formula  space group  case  experimental value  method  atomic volume [A^3/atom]
rhombohedral InGeP  No. 160  -  -  DFT-PBEsol  22.0
α-TeO2  P41212  +1% biaxial strain in the (001) plane  unstrained TeO2 (P41212): volume = 14.70 Å³/atom (diffraction)  DFT-PBEsol  14.7
Sb4S3Se2Te  P3m1  -1.5% uniaxial strain along [1-100]  -  MACE-MPA-0+D3(BJ) (machine-learned potential)  26.3
CrV2S4  P-1  -  -  DFT-PBEsol  14.3
orthorhombic Li2Ba2BiSb  No. 74  (001) in-plane biaxial strain of +2%  -  DFT-HSE06  32.5
tetragonal RuAl2  No. 139  (100) in-plane biaxial strain of +1.5%  -  DFT-HSE06  13.9
rhombohedral Rb2K2CdBi2  No. 166  -  -  DFT-r2SCAN  49.4
orthorhombic NiAgSn8  No. 21  -  -  PET-OMat-S (machine-learned potential)  25.1
tetragonal Hf5Te4  No. 87  -  -  DFT-PBEsol  23.3
orthorhombic MnFe8Pd2Ni  No. 25  uniaxially strained by +2.4% along [001]  -  MACE-MPA-0 (machine-learned potential)  12.5
orthorhombic O  No. 67  -  -  DFT (LDA)  10.9
tetragonal Sr2CdH6  No. 139  -  -  WC  12.4
monoclinic Mn3Pd11  No. 12  -  -  DFT-PBEsol  14.4
BaSr2CaS4  Cmmm  -2% biaxial strain in the (001) plane  -  PET-OMat-S (machine-learned potential)  27.3
Ti2PtSiGe  I4/m  -  -  DFT-r2SCAN  15.2
monoclinic C2H6Mg  No. 14  -  -  r²SCAN+D3(BJ)  8.3
rhombohedral LiH3N3C3S3Cl  No. 160  -  -  PBEsol0  16.0
orthorhombic GdCu2  No. 74  (001) in-plane biaxial strain of +3%  -  DFT-PBEsol  17.8
tetragonal WTa5Al2  No. 115  -  -  DFT-HSE06  17.0
orthorhombic Au7AgCuSn3  No. 44  -  -  DFT-PBEsol  18.0
cubic LiVOsSn  No. 216  -  -  DFT-HSE06  14.6
Pd12In3Sn  P4/mmm  -  -  r²SCAN+rVV10  15.8
tetragonal MoNi4Cu  No. 97  -  -  EAM (force field)  13.6
monoclinic Nb3MoAs6  No. 8  under an applied pressure of 9 GPa  -  DFT-PBEsol  16.9